pyrochlore Bi2Pt2O7: calculated and measured properties

Lattice constant a
- calculated, r²SCAN: 10.42 Å
- measured: 10.36 Å (face-centred cubic)
- measured: 10.371 Å (diffraction)

Volume
- calculated, r2SCAN+rVV10: 12.76 Å³/atom
- calculated, HSE06: 12.68 Å³/atom
- calculated, PBEsol: 12.76 Å³/atom
- calculated, r²SCAN: 12.87 Å³/atom
- calculated, r2SCANh: 12.72 Å³/atom
- measured: 12.68 Å³/atom (diffraction)